{"formula": "Rb₄HgNi₃F₁₂", "sg": "R3̄m", "xc": "r2SCAN", "maximum local spin moment [μ_B]": 1.740}
{"formula": "simple cubic Ge", "xc": "LDA", "near-Fermi-level density of states (DOS, window half-width ≈ 0.2 eV) [states/eV per atom]": 0.459, "mean magnitude of the group velocity on the Fermi surface [10⁵ m/s]": 14.31}
{"formula": "Y₂ScInN₄", "sg": "R3m", "xc": "PET-OMAD-S (machine-learned potential)", "bulk modulus B0 [GPa]": 174}
{"formula": "RuCo₂Al", "sg": "Fm3̄m", "xc": "MACE-MPA-0 (machine-learned potential)", "C11 [GPa]": 210.8, "C12 [GPa]": 248.7, "C44 [GPa]": 109.6}
{"formula": "SrMgF₄", "sg": "Cmc2₁", "xc": "PBE", "cell parameter a [Å]": 3.973, "unit cell dimension b [Å]": 14.74, "c-axis length [Å]": 5.697, "theoretical density [g/cm3]": 3.741, "nearest-neighbor distance averaged over all atoms [Å]": 2.072, "shortest bond length from Sr to its first coordination sphere [Å]": 2.484, "experiment": "SrMgF4 (Cmcm): density 3.9 g/cm³ (X-ray density, X-ray powder diffraction)"}
{"formula": "CsBaBr3", "sg": "Pnma", "case": "on the lattice of CsPbBr3", "xc": "r2SCAN", "electron effective mass [mₑ]": 0.80}
{"formula": "LiSbSe2", "sg": "R-3m", "xc": "SevenNet-0 (machine-learned potential)", "Hill shear modulus [GPa]": 16.84, "E_VRH [GPa]": 44.00, "C11 [GPa]": 67.38, "C12 [GPa]": 29.69, "C13 [GPa]": 25.87, "C33 [GPa]": 49.18}
{"formula": "LiB", "sg": "P6₃/mmc", "xc": "RPBE", "near-Fermi-level density of states (DOS, window half-width ≈ 0.2 eV) [states/eV per atom]": 0.149}
{"formula": "CrWB₂", "sg": "Amm2", "case": "under biaxial strain of +1.2% in the (100) plane", "xc": "LDA", "near-Fermi-level density of states (DOS, window half-width ≈ 0.2 eV) [states/eV per atom]": 0.605, "mean magnitude of the group velocity on the Fermi surface [10⁵ m/s]": 4.028, "energy relative to the unstrained structure [meV per atom]": 5.520, "half-trace of the in-plane stress tensor (compression negative) [GPa]": 7.916}
{"formula": "In₃Ga₂BN₆", "sg": "P3m1", "xc": "PBEsol", "remark": "doubtful: the gap is so narrow that the bands may be crossed or inverted", "calculated minimum direct energy gap [eV]": 0.121}
{"formula": "SnGeS₂", "sg": "R3̄m", "xc": "PET-MAD-S 1.6 (machine-learned potential)", "formation enthalpy [eV atom⁻¹]": -0.29}
{"formula": "Fe3Co2Pt", "sg": "Cmmm", "xc": "rSCAN", "remark": "doubtful: it includes the strain energy of another functional's geometry", "formation enthalpy [eV atom⁻¹]": -0.17}
{"formula": "AgCuAl2", "sg": "P-6m2", "xc": "PET-OMat-S (machine-learned potential)", "bulk modulus B0 [GPa]": 99}
{"formula": "Au₂MnGeS₄", "sg": "I4̄2m", "xc": "PBEsol", "near-Fermi-level density of states (DOS, window half-width ≈ 0.2 eV) [states/eV per atom]": 0.139, "electron spin polarization in an energy window around EF [%]": 21.42, "maximum local spin moment [μ_B]": 4.062}
{"formula": "Ag₃Cu₃Al₂", "sg": "R3̄m", "case": "under biaxial strain of -1.2% in the (0001) plane", "xc": "PBE", "remark": "doubtful: the k-mesh, or the interpolation on it, may be too coarse", "near-Fermi-level density of states (DOS, window half-width ≈ 0.2 eV) [states/eV per atom]": 0.276}
{"formula": "cubic PbZrO₃", "case": "Pm-3m starting model", "xc": "LDA", "remark": "doubtful: it includes the strain energy of another functional's geometry", "formation enthalpy [eV atom⁻¹]": -2.82}
{"formula": "Ta₂ZrN₃", "sg": "P6̄2m", "xc": "PBE", "remark": "without LO-TO splitting", "highest optical phonon frequency at Γ [cm⁻¹]": 701}
{"formula": "K₄CdAs₂", "sg": "R3̄m", "xc": "PBEsol", "theoretical density [g/cm3]": 2.644, "nearest-neighbor distance averaged over all atoms [Å]": 2.978, "cell parameter a [Å]": 5.740, "c-axis length [Å]": 27.65, "average Cd-site bond length (2 nearest neighbors) [Å]": 2.480, "experiment": "a = 5.797, c = 27.724 Å (diffraction structure determination)"}
{"formula": "CoW", "sg": "Pmma", "xc": "PBE", "remark": "doubtful: it includes the strain energy of another functional's geometry", "formation enthalpy [eV atom⁻¹]": 0.06}
{"formula": "Zn₂SnGeO₆", "sg": "R3", "xc": "GLLB-SC", "reciprocal of the direction-averaged inverse hole effective mass [mₑ]": 2.675}
{"formula": "SnSiO4", "sg": "I-4", "xc": "HSEsol", "calculated minimum direct energy gap [eV]": 5.105}
{"formula": "Fe₆InO₈", "sg": "Fm3̄m", "xc": "PBE+U", "average volume per atom [A^3/atom]": 14.6}
{"formula": "MgGeN₂", "sg": "P3m1", "case": "ε_biax = -2.25% in the (0001) plane, all other strains zero", "xc": "MS2", "calculated minimum direct energy gap [eV]": 0.604, "experiment": "MgGeN2 (Pna21): band gap 4.28 eV (film, optical transmittance)"}
{"formula": "beta-Y₂Si₂O₇", "xc": "PBEsol", "electron effective mass [mₑ]": 0.51}